At the HISS level, a neutral Sr interstitial in SrIrRhO6 (P312) (27-atom cell) shows a cell spin magnetic moment of 6 μ_B and a highest spin magnetic moment among all atomic sites of 1.235 μ_B.
According to SevenNet-l3i5 (machine-learned potential), a neutral zirconium vacancy (next to 4 S and 2 Se) in a sheet of Zr3S2Se3Te (27-site supercell, all Δμ = 0 relative to the elemental phases) has a formation enthalpy of 5.79 eV.
According to DFT (LDA), Mg2SiO4 (P-3m1) has an atomic volume of 10.1 Å³ per atom. As measured, Mg2SiO4 (Pnma) has a volume of 10.37 Å³/atom (diffraction).
At the MACE-MPA-0 (machine-learned potential) level, LiCd2GaS4 (I-42m) shows a bulk elastic modulus of 44 GPa.
At the BEEF-vdW level, a neutral phosphorus vacancy in Zr4PN2 (#63) (28-atom simulation cell) shows an electronic DOS in a window of about ±0.4 eV centered on the Fermi energy of 0.494 states/eV per atom.
According to DFT (PBEsol), V6CrOs3Ru2 (#71) has an E_form of -0.27 eV atom⁻¹.
At the DFT (PBEsol) level, the (11-20) surface of InSnSb (P3m1) (4.3 Å film) shows a specific surface energy of 0.46 J/m2.
At the hybrid DFT (HSE06) level, Cs2TlH3F6 (#12) (remark: doubtful: it includes the strain energy of another functional's geometry) shows an E_form of -2.16 eV atom⁻¹.